Simulation summary

With evGW0@PBEsol, we obtain for TiAs2S6 [No. 146] a theoretical band gap of 2.84 eV.
With HSE06, we obtain for NiPtIr2 [No. 119] (remark: without LO-TO splitting) a highest optical phonon frequency at Γ of 237 cm^-1.
Calculations on GaZnPO [No. 29] with HSE06 yield a transverse acoustic velocity v_T in polycrystalline form of 3.175 km s⁻¹ and a θ_D from the mean sound velocity of 420.5 K.
Calculations on Ga2In2ScN5 [No. 160] with r2SCAN yield a mean atomic volume of 13.7 Å³ per atom.
With vdW-DF3-opt1, we obtain for AuPS2 [No. 8] a mean atomic volume of 21.3 Å³ per atom.
In experiments on unstrained Bi2Te3 (R-3m), the volume is 33.95 Å³/atom (diffraction). With r2SCAN+D4, we obtain for rhombohedral Bi2Te3 (uniaxial strain ∥ [1-100]: -2.4%) a mean atomic volume of 35.0 Å³ per atom.
Calculations on AlPt5 [No. 123] with HSE06 yield a second-order elastic constant C33 of 313.3 GPa, a second-order elastic constant C44 of 71.89 GPa, a Poisson's ratio (Voigt–Reuss–Hill average) of 0.408, a longitudinal sound velocity v_l (polycrystalline) of 4.101 km s⁻¹, a transverse acoustic velocity v_T in polycrystalline form of 1.616 km s⁻¹ and a θ_D from the mean sound velocity of 222.0 K.
Calculations on BiSbAlS4Br [No. 8] ((001)-plane biaxial strain: -0.8%) with r2SCAN+D3(BJ) yield an energy relative to the unstrained structure of 0.887 meV/atom and a mean in-plane stress σ_∥ (positive = tensile) of -0.760 GPa.